Calculated properties

| compound | space group | system | functional | remark | result | experiment |
|---|---|---|---|---|---|---|
| monoclinic Cs2NiP2S6 | P21/c | neutral sulfur antisite on the phosphorus site, 44-atom cell, from the pure elements | DFT-HSE06 | - | formation enthalpy 3.32 eV | - |
| cubic K2VBr6 | Fm-3m | (111)-oriented surface, 5.9 Å film | BEEF-vdW | - | DOS within ~0.2 eV of EF 0.611 states/eV per atom; spin polarization P close to the Fermi level 100 %; maximum local spin moment 1.102 μB | - |
| monoclinic Ge6Si5C3 | Cm | neutral silicon vacancy (site 5 of 5), 28-atom cell | rev-vdW-DF2 | - | DOS within ~0.4 eV of EF 0.139 states/eV per atom | - |
| tetragonal AgInSiSe4 | I-4 | - | PET-OMat-S+D3(BJ) (machine-learned potential) | - | formation enthalpy -0.40 eV/atom | - |
| delafossite CuGaO2 | - | - | DFT-HSE06 | - | calculated VBM–CBM gap 2.45 eV | band gap = 2.55 eV (powder, optical absorption) |
| orthorhombic LiCaAs | Pnma | (001)-oriented surface, 7.8 Å film | HISS | - | ionization energy 3.08 eV | - |
| rhombohedral LaZnAsN | R3m | (11-20)-oriented surface, 5.9 Å film | PET-OMat-S (machine-learned potential) | - | surface energy γ 0.72 J/m^2 | - |
| trigonal Ti3Mn8Ga | P3m1 | substitutional magnesium on the titanium site (next to 12 Mn and 4 Ti), 1 in 9 | DFT-HSE06 | doubtful: the cells may differ in a second way, such as a distortion that only some of them made, so their differences needn't come from the stated change | DOS within ~0.4 eV of EF 0.493 states/eV per atom | - |